According to HSE06, PdCu2Al3 (space group P4/mmm) (+0.8% biaxial strain parallel to (001)) has a computed VBM–CBM gap of 0.00 eV.

According to rVV10, C7H8S (space group P21) has a computed VBM–CBM gap of 3.39 eV.

According to r2SCAN+SOC, Ba2Pd4AuBi3 (space group P-4m2) has a computed VBM–CBM gap of 0.00 eV.

At the r2SCAN level, BaGeAs2O8 (space group C2/m) (-0.8% biaxial strain in the (001) plane) shows a computed VBM–CBM gap of 3.79 eV.

As measured, unstrained InTe (tetragonal TlSe-type, I4/mcm) has a band gap of 0.4 eV (77 K, scanning tunnelling spectroscopy). According to AM05, InTe (space group Fm-3m) (+2.4% uniaxial strain along [111], other dimensions held) has a computed VBM–CBM gap of 0.00 eV.

According to HSE06, Fe2Au5Si (space group Pbam) (remark: not the ground state) has a computed VBM–CBM gap of 0.00 eV.

Experimentally, unstrained Mo3Pt (A15, Pm-3n) has a band gap of 0 eV (a metal, no gap). According to HSE06, A15 Mo3Pt (+2% biaxial strain parallel to (001)) has a computed VBM–CBM gap of 0.00 eV.

At the LDA level, ZrTaSnS6 (space group Cm) (-1% biaxial strain parallel to (001)) shows a computed VBM–CBM gap of 0.00 eV.